* CuCoP2O7 in #5, pressure: 16 GPa: PBEsol+SOC (remark: doubtful: the run may have ended in a false, metastable or unconverged electronic or spin state) magnetic moment per atom 0.29 μB/atom
* Ce2AsCl2I in #99, uniaxial [001] strain of +3%, laterally clamped: LAK magnetic moment per atom 0.33 μB/atom
* TcCl6 in #162: r2SCAN meta-GGA magnetic moment per atom 0.14 μB/atom
* YCrPd6 in #123: r2SCAN meta-GGA (remark: not the ground state) magnetic moment per atom 0.41 μB/atom
* Ba3RuFe2S9 in #164: DFT (PBEsol) magnetic moment per atom 0.66 μB/atom
* BaIrGeO6 in #149, (0001) biaxial strain, ε = +2%: LDA+SOC magnetic moment per atom 0.08 μB/atom
* CsAgRuCl6 in #149: HSE06 hybrid DFT magnetic moment per atom 0.22 μB/atom
* H4MnAs3NS6 in #146, (0001) biaxial strain, ε = +0.75%: r2SCAN0 magnetic moment per atom 0.33 μB/atom
* Mn2FePd6 in #69: r2SCAN meta-GGA (remark: not the ground state) magnetic moment per atom 1.48 μB/atom
* HfZrPtCo in #216: DFT (PBEsol) magnetic moment per atom 0.02 μB/atom
* Cr2FeGaN in P4/mmm: r2SCAN meta-GGA magnetic moment per atom 1.50 μB/atom
* Zn2CrS4 in #121: rev-vdW-DF2 magnetic moment per atom 0.29 μB/atom
* Ni3Cd in #25: DFT-LDA magnetic moment per atom 0.15 μB/atom
* ordered NdIn0.5Ga0.5 in #123: PBEsol+SOC magnetic moment per atom 1.83 μB/atom
* C4H12Cl2CoN20 in #104, pressure: 8 GPa: DD-RSH-CAM magnetic moment per atom 0.03 μB/atom
* FeMnSe3 in #11: DFT (PBEsol) magnetic moment per atom 0.77 μB/atom
* Mn2NiAl3 in #123: WC magnetic moment per atom 0.69 μB/atom
* HfFePd6 in #123: HSE12s magnetic moment per atom 0.57 μB/atom
* AgFeO2 in #194, 90° spin spiral: DFT (PBEsol) magnetic moment per atom 0.00 μB/atom
* VS2 in #194, constrained to the NbS2 lattice: mBEEF magnetic moment per atom 0.33 μB/atom
* V4Fe7RhSi4 in P-43m, on the lattice of Mn4Fe7RhSi4: DFT (PBEsol) magnetic moment per atom 0.25 μB/atom
* B2 FeAl, strained +4.5% in shear between [001] and [110]: r2SCAN meta-GGA magnetic moment per atom 0.42 μB/atom
* CsCoS2 in #71: r2SCAN meta-GGA magnetic moment per atom 0.93 μB/atom
* CaCo2As2 in I4/mmm: PBEsol+SOC magnetic moment per atom 0.24 μB/atom
* Fe4NiGa2 in #166: optB88-vdW magnetic moment per atom 1.17 μB/atom
* CoPt2Cu in #123: HSE06 hybrid DFT magnetic moment per atom 0.67 μB/atom
* Co2Au10InSn3 in #8, ferromagnetic configuration: HSE06 hybrid DFT (remark: doubtful: it relaxed to a cell whose proportions differ from the given one's by over 8%) magnetic moment per atom 0.24 μB/atom
* Hf2ZrVN4 in #47, pressure: 3 GPa: HSE06 hybrid DFT magnetic moment per atom 0.25 μB/atom
* Cu5O8 in #216: MVS (remark: doubtful) magnetic moment per atom 0.38 μB/atom
* rokühnite (H4FeO2Cl2), under uniaxial strain of +1.5% in the [001] direction: r2SCAN meta-GGA magnetic moment per atom 0.44 μB/atom; vs lab value: unstrained H4FeO2Cl2 (C2/m): saturation moment per atom = 0.4722 μB (in a saturating field, 4 K, static-field magnetization)
* ε-Fe3N, up-up-down-down spin configuration: DFT (PBEsol) magnetic moment per atom 0.00 μB/atom; vs lab value: Fe3N (P6322): saturation moment per atom = 1.51 μB (average per Fe atom)
* MnPt5Sb in #123: r2SCAN meta-GGA magnetic moment per atom 0.67 μB/atom